Crystal  Space group  System  Functional  Remark  Volume [Å3/atom]  expt.
hafnium molybdenum carbide HfMo₃C₄  Cmmm, no. 65  -  r2SCAN-L  -  10.9  -
Ir-In compound Ir₅In  P6̄2m, no. 189  -  PET-OMAD-S (machine-learned potential)  -  14.9  -
CMoN₂Nb₂  I4/mmm, no. 139  -  r2SCAN  -  10.7  -
Mg2Zn2SO3  Cm  -  r2SCAN  -  13.6  -
titanium bismuth telluride TiBiTe₂  P6̄m2, no. 187  -  LDA  -  27.2  -
Pd-Mg-Cd compound Pd₉Mg₂Cd  P3̄m1, no. 164  -  r2SCAN  -  15.4  -
FK₃O₄  I4/mmm, no. 139  -  r2SCAN  -  17.2  -
CsCl-type HfRu  -  -  PBEsol  -  16.4  volume 16.77 Å³/atom (diffraction)
1T-vanadium ditelluride  P3̄m1, no. 164  -1.5% equibiaxial strain in (0001)  LDA  doubtful  23.6  unstrained VTe2 (C2/m): volume 24.47 Å³/atom (diffraction)
lead aluminum tantalum oxide Pb₂AlTaO₆  Fm3̄m, no. 225  -  WC  -  12.1  -
scandium titanium phosphide ScTiP₂  R3̄m, no. 166  under an applied pressure of 10 GPa  r2SCAN+D3(BJ)  -  15.5  -
Ti-Ta-Al compound Ti₂TaAl₃  Cmmm, no. 65  -  HSE06  -  16.1  -
Ge₉PbSi₂  P3m1, no. 156  -  PBEsol  -  23.5  -
BaCdS2  R-3m  -  rMS-RPBEl  -  40.8  BaCdS2 (Pnma): volume 26.38 Å³/atom (diffraction)
ZnAl2B6  P6/mmm  -  HSE06  -  8.6  -
alpha-arsenic telluride  C2/m, no. 12  uniaxial strain ∥ [001]: -4.5%  LDA  -  26.1  unstrained As2Te3 (C2/m): volume 28.35 Å³/atom (300 K, diffraction)
Ba₂OP₂Sc₂  I4/mmm, no. 139  -  r2SCAN  -  27.8  -
FeIn3  P42/mnm  -  HSE06  doubtful: a missing or small moment may come from starting with too little spin, or none  20.6  -
La-Rh compound La₂Rh  R3̄m, no. 166  -2.4% equibiaxial strain in (0001)  optB88-vdW  -  32.4  -
Se₄SiTl₂Zn  I4̄2m, no. 121  -  HSE06  -  26.6  -
Mg-Zn compound MgZn₅  P6̄m2, no. 187  -  PBEsol  -  15.2  -
cesium sodium aluminum bromide Cs₂NaAlBr₆  Fm3̄m, no. 225  -  LDA  -  29.8  -
Mg8Cu2AlZn  P422  -1% uniaxial strain along [001]  PBEsol  -  18.7  -
Rh-Sn compound RhSn₂  Fm3̄m, no. 225  -1% equibiaxial strain in (001)  HSE06  -  20.8  unstrained RhSn2 (I4/mcm): volume 19.25 Å³/atom (diffraction)
Cd4LaY  F-43m  -  HSE03  -  25.5  -
Mg-Al compound MgAl  Pmmm, no. 47  -  r2SCAN-L  -  18.4  -
CS₃Y₄  I4/mmm, no. 139  -  PET-OMAD-S (machine-learned potential)  -  19.4  -
Ag₂Al₂SSe₃  C2, no. 5  uniaxial strain ∥ [100]: +1.2%  r2SCAN  -  23.7  -
chlorine monofluoride  P2₁/c, no. 14  under an applied pressure of 1.5 GPa  LDA  -  15.0  -
magnesium vanadium germanide MgVGe  P4/nmm, no. 129  under an applied pressure of 4 GPa  LDA  -  15.3  -
HfZr5Rh4Cu2  I4mm  -  PBEsol  -  17.0  -
Nb-Cu compound Nb₃Cu  Cmmm, no. 65  -  PBEsol  -  16.1  -